Formula; Symmetry; System; Functional; Remark; Result; experimental value
Mn3Se4; Fd-3m; -; DFT (PBEsol); "not the ground state; doubtful: two programs disagree under PBEsol"; average DOS within approximately ±0.4 eV of the Fermi level 0.873 states/eV per atom; -
HfSe8Ti3; C2/m; -; PET-MAD-S 1.6 (machine-learned potential); -; volume 22.8 Å^3/atom; -
Co6FeNi2; Immm; -; GAM; doubtful: it includes the strain energy of another functional's geometry; formation energy from the elements 0.02 eV per atom; -
Ag4NiSc5; P4/mmm; -; DFT (PBEsol); -; volume 18.5 Å^3/atom; -
Cl6CoSn; R-3; -; r2SCAN meta-GGA; -; compression modulus 33 GPa; -
Cu5SiSn; P4/mmm; -; PBEsol+D3; doubtful: it includes the strain energy of another functional's geometry; formation energy from the elements -0.01 eV per atom; -
CoNi; R-3m; -; MEAM (force field); -; volume 11.0 Å^3/atom; -
MgPb4SeTe4; I4/mmm; -; GFN1-xTB (tight binding); -; volume 28.5 Å^3/atom; -
HfNV2; Cmmm; cell parameters taken from HfTi2N; r2SCAN meta-GGA; -; total magnetic moment per atom 0.22 μB per atom; -
Ag4AlMg3; I4/mmm; -; PET-MAD-S 1.6 (machine-learned potential); -; lowest zone-centre optic mode frequency (negative when imaginary) 63.04 1/cm; -
NbMo2Te6; P-6m2; -; DFT-LDA; -; average DOS within approximately ±0.2 eV of the Fermi level 0.394 states/eV per atom; -
Li2InBiCl6; R-3; -; MACE-MPA-0 (machine-learned potential); -; "GH 6.81 GPa; aggregate Young's modulus Y (VRH) 17.73 GPa; Poisson's ratio (Hill) 0.301; longitudinal wave speed cL in a polycrystal 2.800 km s⁻¹; transverse elastic wave velocity in the polycrystal 1.493 km s⁻¹; ΘD (elastic) 160.0 K"; -
titanite-type CaGe2O5; C2/c; [100]–[010] shear strain: +1.8%; DFT (PBEsol); -; "harmonic mean of the directional hole effective masses 2.599 m0; elastic strain energy 0.535 meV/atom; τ_shear 0.877 GPa"; -
Ba2CoCuN2; Pmmm; -; vdW-DF2; -; "average DOS within approximately ±0.4 eV of the Fermi level 0.515 states/eV per atom; largest single-site spin moment (m_max) 1.041 μ_B"; -
CSi2Sn7; R3m; -; SOGGA; -; average DOS within approximately ±0.2 eV of the Fermi level 0.307 states/eV per atom; -
Ge2La3Ni2; Immm; -; PET-OMat-S (machine-learned potential); -; compression modulus 63 GPa; -
AlSiO3; P-31m; +1.5% biaxial strain in the (0001) plane; r²SCAN-L; -; calculated minimum direct energy gap 5.731 eV; -
C2N2TiW3; P3m1; cell parameters taken from CrW3C2N2; OFR2; -; "average DOS within approximately ±0.2 eV of the Fermi level 0.296 states/eV per atom; spin polarisation near the Fermi level -10.77 %; largest single-site spin moment (m_max) 0.482 μ_B"; -
Ag2GaMg6; P-3m1; -; AM05; -; average DOS within approximately ±0.2 eV of the Fermi level 0.289 states/eV per atom; -
Ga2SSb2Se5; Cm; +1.5% strain along [001], no Poisson relaxation; r²SCAN+D3(BJ); -; "elastic strain energy 1.157 meV/atom; tension-positive uniaxial stress 1.089 GPa"; -
BiNa2S2ScSe2; P2/m; (001)-plane biaxial strain: +0.5%; r2SCAN meta-GGA; -; "lowest photon energy hν with α ≥ 10 μm⁻¹ 2.650 eV; power reflection coefficient at 589 nm 27.53 %; index of refraction at 589 nm 3.208; absorption index k at 589 nm 0.001; index of refraction at 193 nm 0.822; absorption index k at 193 nm 1.602"; -
B8 baria; -; -; G0W0+BSE; -; "power reflection coefficient at 589 nm 14.23 %; index of refraction at 589 nm 2.211"; BaO (Fm-3m): refractive index = 1.98 (at 589 nm, made by fusion)
MnP-type iridium monosilicide; Pnma; -; HSE06 hybrid DFT; -; calculated band gap 0.00 eV; -
GeSe2Sn; Pm; +1.5% strain along [010], no Poisson relaxation; DFT-LDA; -; me* 0.31 m0; -
CrCu2NZn; P4/mmm; -; r2SCAN meta-GGA; -; "average DOS within approximately ±0.2 eV of the Fermi level 0.356 states/eV per atom; spin polarisation near the Fermi level 10.26 %; largest single-site spin moment (m_max) 2.734 μ_B"; -
Ge3Hf3NiPt2; P3m1; -; HSE06 hybrid DFT; -; me* 0.81 m0; -
MoPt8V; P4/m; -; SevenNet-0 (machine-learned potential); -; compression modulus 259 GPa; -
YSe; F-43m; -; SevenNet-l3i5 (machine-learned potential); -; volume 33.3 Å^3/atom; YSe (Fm-3m): volume = 23.76 Å³/atom (diffraction)
BaCu4Se3; Cmcm; -; SevenNet-0 (machine-learned potential); -; lowest zone-centre optic mode frequency (negative when imaginary) 39.15 1/cm; -
Br3In2Na; Immm; chemically ordered, Imm2; HSE06 hybrid DFT; -; calculated band gap 2.32 eV; -
Ga12W; Im-3; -; r2SCAN meta-GGA; doubtful; average DOS within approximately ±0.4 eV of the Fermi level 0.203 states/eV per atom; -
TaTi5; P6/mmm; -; DFT-LDA; doubtful: it includes the strain energy of another functional's geometry; formation energy from the elements 0.05 eV per atom; -